crystal  space group  functional  remark  static k value  observed
NaBa4Sb3O12  Im-3m  PBE0  -  26.4  static permittivity = 14.8 (cubic, at 1 MHz)
Mn4Nb2O9  P-3c1  PBEsol  -  25.4  static permittivity = 16 (ordered corundum-type, ceramic, at microwave frequencies)
olivine lithium iron phosphate  -  revPBE+D3  D3 may have made this false  9.6  -
brucite magnesium hydroxide  P-3m1  BLYP  -  6.2  static permittivity = 8.9 (brucite)
Bi2MoO6  P21/c  r2SCAN+D4  -  28.9  -
DyFeO3  Pnma  BLYP  -  65.8  static permittivity = 24.2 (along b, 2 K, LCR meter at 27 kHz)
MnWO4  P2/c  r2SCAN+rVV10, with HSE06's ε∞  -  15.2  static permittivity = 19.3 (298 K, component 11, at 5 to 500 kHz)
BaNiF4  Cmc21  r2SCAN, with HSE06's ε∞  -  10.1  -
cubic scandium oxide  Ia-3  HSE06+D3  -  13.8  static permittivity = 14 (bixbyite)
cubic sodium tungstate  -  RPBE  -  7.2  static permittivity = 5.6 (powder, microwave dielectric measurement at 13.1 GHz)
scheelite-type calcium molybdate  I41/a  revPBE+D3  -  11.7  static permittivity = 10.79 (scheelite, tetragonal, ceramic, microwave dielectric measurement)
BaGd2CuO5 (Gd211)  Pnma  r2SCAN+U, with HSE06's ε∞  -  19.5  static permittivity = 16 (ceramic, microwave frequency)
γ-CuI  F-43m  PBE  -  8.1  static permittivity = 6.5 (experimental value quoted from Hanson et al.)
ZnTe  F-43m  r2SCANh  -  10.1  static permittivity = 10.1
double perovskite barium zinc tungstate  -  r2SCAN  -  29.7  static permittivity = 28.1 (ceramic, at 8 GHz, sintered at 1340 C)
LiMgVO4  Cmcm  r2SCAN0  -  8.7  static permittivity = 9.1 (microwave dielectric measurement)
B3 beryllium telluride  -  HSEsol  -  8.0  -
2H-tin disulfide  -  HSE06+D3  -  13.3  static permittivity = 17.8 (in the basal plane, infrared reflectivity)
zincochromite (zinc chromite)  -  B3LYP  -  9.7  -
wurtzite zinc oxide  P63mc  BLYP  -  11.0  static permittivity = 8.33
c-silicon  -  r2SCAN0  -  10.6  static permittivity = 11.9 (DC)
BaTm2CuO5  Pnma  PBEsol  -  20.3  static permittivity = 12.8 (ceramic, microwave frequency)
Sr(N3)2 (strontium azide)  Fddd  r2SCANh  -  6.1  static permittivity = 8.3
Ag2MoO4  Fd-3m  LDA  -  10.5  static permittivity = 8.1 (polycrystal, microwave permittivity)
cubic perovskite potassium magnesium fluoride  -  revPBE+D3  -  6.7  static permittivity = 5.98
MgGa2S4 (magnesium thiogallate)  C2/c  HSE06+D3  -  9.1  -
BaGd2ZnO5  Pnma  r2SCAN+D3, with HSE06's ε∞  -  20.2  static permittivity = 17.2 (ceramic, at 9.8 GHz)
CdIn2S4 (cadmium indium sulfide)  Fd-3m  r2SCAN+D3  -  12.3  static permittivity = 17
BaLa2ZnO5  I4/mcm  r2SCAN  -  31.4  static permittivity = 20.3 (polycrystal, microwave dielectric measurement)
hambergite (Be2(BO3)(OH))  -  r2SCAN+D4  -  4.7  -
seligmannite PbCuAsS3  -  revPBE  -  18.0  static permittivity = 40 (seligmannite, 295 K, at 2 GHz)
B1 sodium chloride  -  LDA  -  5.5  static permittivity = 5.9 (halite, at 1 MHz)